Simulation summary

We ran WC on a (010)-oriented BiCuBaTe<sub>3</sub> surface in P2<sub>1</sub>/m (d<sub>slab</sub> = 13.2 Å) and found that its electron affinity is 3.32 eV. We ran r²SCAN+D3(BJ)-ATM on Ga<sub>6</sub>Pd<sub>4</sub>Ca in P-6m2 and found that its E<sub>f</sub> is -0.61 eV per atom. We ran DFT-PBEsol on a neutral Ca vacancy defect in a sheet of Ca1 Cl6 Mn1 (32-atom cell) and found that its thickness excluding van der Waals radii is 2.756 angstrom, its mean outward relaxation of the nearest neighbours around the defect is -0.148 angstrom and its maximum host-atom displacement is 0.207 angstrom. We ran DFT (LDA) on a neutral missing Ta atom (v<sub>Ta</sub>) in TaLi<sub>2</sub>O<sub>3</sub> in C2/m (36-atom supercell) and found that its calculated maximum bandgap in the neighbourhood of the Fermi energy is 3.550 eV and its calculated HOMO-LUMO gap is 0.000 eV. When a (11-20)-oriented InAuSb surface in P3m1 (d<sub>slab</sub> = 6.1 Å) is calculated with DFT-r2SCAN, the vacuum work function is 4.53 eV. When a (110)-oriented AlSc<sub>5</sub>Mg<sub>4</sub> surface in P4/mmm (d<sub>slab</sub> = 9.9 Å) is calculated with MACE-MPA-0 (machine-learned potential), the E<sub>surf</sub> is 1.03 J/m². We ran DFT-r2SCAN on Cu incorporated on the Cd sublattice (Cu<sub>Cd</sub>) (site 4 of 4) in HgCd<sub>2</sub>S<sub>3</sub> in Cm (substituted fraction x = 1/12) and found that its a-axis length is 15.32 angstrom, its lattice parameter b is 4.143 angstrom, its c-axis lattice parameter is 9.848 angstrom, its mean distance between the dopant and its 4 nearest neighbours is 2.314 angstrom and its change in cell volume per atom is -2.069 %. When La incorporated on the Lu sublattice (La<sub>Lu</sub>) in zircon lutetium orthovanadate (substituted fraction x = 1/6) is calculated with DFT-r2SCAN, the calculated maximum bandgap in the neighbourhood of the Fermi energy is 3.301 eV and the calculated HOMO-LUMO gap is 3.301 eV. Experimentally, undoped LuVO4 (I41/amd) has a band gap of 3.87 eV (luminescence excitation spectra). When ordered Sc<sub>2</sub>LiAl<sub>0.5</sub>Ga<sub>1.5</sub> in Amm2 is calculated with DFT-HSE06, the mean atomic volume is 19.5 Å³/atom. We ran r²SCAN+D3(BJ)-ATM on a neutral Pd vacancy (site 3 of 3) in Pd5Sn in Cmmm (36-atom cell, Pd-rich) and found that its defect formation enthalpy ΔH<sub>f</sub> is 1.28 eV. We ran PET-OMat-S (machine-learned potential) on Ni<sub>4</sub>Pt<sub>4</sub>CoFe in P4mm and found that its second-order elastic constant C<sub>44</sub> is 108.8 GPa, its VRH Poisson's ratio is 0.317, its v<sub>L</sub> (polycrystal) is 4.571 km s⁻¹, its transverse acoustic velocity v<sub>T</sub> in polycrystalline form is 2.364 km s⁻¹ and its Debye temperature (elastic) is 335.3 K. We ran DFT-PBEsol on a (001)-oriented MnCr<sub>5</sub>Ta<sub>6</sub> surface in Immm (d<sub>slab</sub> = 13.0 Å) and found that its E<sub>surf</sub> is 3.12 J/m².